First-principles data

tungsten disulphide in P63/mmc, under biaxial strain of +0.8% in the (0001) plane by PET-OMAD-S+D3(BJ) (machine-learned potential) -> cell volume per atom 16.7 Å³/atom [measured: unstrained WS2 (P63/mmc): volume 17.68 Å³/atom (diffraction)]
Ni2Pd in Immm, -0.75% axial strain in the [001] direction by MACE-MPA-0 (machine-learned potential) -> cell volume per atom 12.5 Å³/atom
SnSi2O6 in C2 by rigid-ion Morse (force field) (remark: doubtful: it relaxed to a cell whose proportions differ from the given one's by over 8%) -> cell volume per atom 14.8 Å³/atom
ordered Sn0.5Ge0.5Se0.25Te0.75 in Cm, -1% axial strain in the [001] direction by PET-MAD-S 1.6 (machine-learned potential) -> cell volume per atom 29.4 Å³/atom
SiGe2N4 in P21/m by PET-MAD-S 1.6 (machine-learned potential) -> cell volume per atom 11.6 Å³/atom
Fe2PtNi5 in Pmmm by DFT-PBE -> cell volume per atom 11.8 Å³/atom
Rb4PtPdF12 in R-3m, -0.8% biaxial strain in the (0001) plane by DFT-PBE -> cell volume per atom 18.9 Å³/atom
ordered CuIn0.25Ga0.75O2 in P-3m1, under biaxial strain of +3% in the (0001) plane by SevenNet-l3i5 (machine-learned potential) -> cell volume per atom 12.6 Å³/atom
TiCaO2Te in P3m1 by SevenNet-0 (machine-learned potential) -> cell volume per atom 16.9 Å³/atom
AlInO3 in P63/mmc by DFT-PBE -> cell volume per atom 11.2 Å³/atom
Zn17Gd2 in R-3m by DFT-PBE -> cell volume per atom 16.3 Å³/atom [measured: volume 16.19 Å³/atom (diffraction)]
CaHgIn10 in P6/mmm by DFT-PBE -> cell volume per atom 30.2 Å³/atom
CuMgCaO3 in Imm2 by DFT-PBEsol -> cell volume per atom 11.1 Å³/atom
Zn2Hg3BeTe6 in Cm by DFT-r2SCAN -> cell volume per atom 30.9 Å³/atom
FeSi-type ruthenium monosilicide in P213, +0.75% axial strain in the [001] direction by DFT-PBE -> cell volume per atom 13.3 Å³/atom
Bi2VBa in I4/mmm by DFT-PBE -> cell volume per atom 32.6 Å³/atom
BiHfSrKO6 in F-43m, under biaxial strain of +1.5% in the (001) plane by PET-OMAD-S (machine-learned potential) -> cell volume per atom 14.4 Å³/atom
GaIn2PAs2 in Imm2 by DFT-r2SCAN -> cell volume per atom 25.6 Å³/atom
zinc(II) oxide in P63/mmc by vdW-DF -> cell volume per atom 15.5 Å³/atom [measured: ZnO (P63mc): volume 11.90 Å³/atom (293 K, diffraction)]
Na5PF2 in P4/mmm, under 12 GPa by r²SCAN+D3(BJ) -> cell volume per atom 14.6 Å³/atom
ordered CuAl0.5Ga0.5Se2 in P-3m1 by DFT-r2SCAN -> cell volume per atom 22.3 Å³/atom
Zn3Cd3STe5 in Cm, under biaxial strain of -1% in the (001) plane by DFT-PBEsol -> cell volume per atom 28.9 Å³/atom
Sn2Ir in Fm-3m, under 4 GPa by SevenNet-l3i5 (machine-learned potential) -> cell volume per atom 21.5 Å³/atom [measured: Sn2Ir (Fm-3m) at ambient pressure: volume 21.22 Å³/atom (diffraction)]
V2CrAu in P4/mmm by MACE-MPA-0 (machine-learned potential) (remark: doubtful: it relaxed to a cell whose proportions differ from the given one's by over 8%) -> cell volume per atom 14.1 Å³/atom